Simulation summary

Q: What does r²SCAN give for La₂Ni₂In in P4/mbm, tetragonal?
A: The volume is 23 Å³/atom.

Task: estimate the r²SCAN result for Zr₄Fe₃Al₁₆ in P4/mmm, tetragonal.
Answer: volume 16 Å³/atom

Task: estimate the r²SCAN result for PdCuSn₂ in P3̄m1, trigonal.
Answer: volume 19 Å³/atom

Task: estimate the r²SCAN result for Sc₃Rh₅Si₂ in P4/mbm, tetragonal.
Answer: volume 16 Å³/atom

Q: What does r2SCAN+rVV10 give for Rb₃Tl₂PaS₆ in C2/m, monoclinic?
A: The volume is 28 Å³/atom.

Q: What does r2SCAN+rVV10 give for C₁₅H₁₄BrN in Cc, monoclinic?
A: The volume is 10 Å³/atom.

Task: estimate the r2SCAN+rVV10 result for SrLa₂Se₄ in Fd3̄m, cubic.
Answer: volume 36 Å³/atom

Q: What does r²SCAN give for Sc3Ru3As2P in P-62m?
A: The volume is 16 Å³/atom.

Q: What does r²SCAN give for Ca₂Rh₃Ir in P6₃/mmc, hexagonal?
A: The volume is 18 Å³/atom.

Task: estimate the r²SCAN result for CsEu(SO4)2 in P-3.
Answer: volume 18 Å³/atom

Task: estimate the r²SCAN result for Hf₄MnPd in P4/mmm, tetragonal.
Answer: volume 20 Å³/atom

Q: What does r2SCAN+U give for VSi₂O₆ in Pbca, orthorhombic?
A: The volume is 11 Å³/atom.

Q: What does r²SCAN give for Mn4NiAuN2 in P-6m2?
A: The volume is 12 Å³/atom.

Q: What does r²SCAN give for SrTiSi3O9 in P-6c2?
A: The volume is 13 Å³/atom.

Task: estimate the r2SCAN+U+rVV10 result for MnAu₂F₈ in P1̄, triclinic.
Answer: volume 14 Å³/atom

Q: What does r²SCAN give for UAuSi in P6̄m2, hexagonal?
A: The volume is 21 Å³/atom.
Experimentally, it has a volume of 20.18 Å³/atom (diffraction).

Task: estimate the r²SCAN result for SrLa₂In₂ in P4/mbm, tetragonal.
Answer: volume 35 Å³/atom

Task: estimate the r²SCAN result for CsBrF₂ in R3̄m, rhombohedral.
Answer: volume 31 Å³/atom

Q: What does r²SCAN give for Cr3CoPd12 in P4/mmm?
A: The volume is 15 Å³/atom.

Q: What does r²SCAN give for Ti₄AlBi₂ in I4/mcm, tetragonal?
A: The volume is 20 Å³/atom.

Task: estimate the r²SCAN result for U₂Pt₂In in P4/mbm, tetragonal.
Answer: volume 23 Å³/atom

Task: estimate the r²SCAN result for Nb2VB2 in P4/mbm.
Answer: volume 12 Å³/atom

Q: What does r²SCAN give for CaPd₄In₆ in P6̄m2, hexagonal?
A: The volume is 21 Å³/atom.

Task: estimate the r²SCAN result for MnCmSe₃ in Cmcm, orthorhombic.
Answer: volume 23 Å³/atom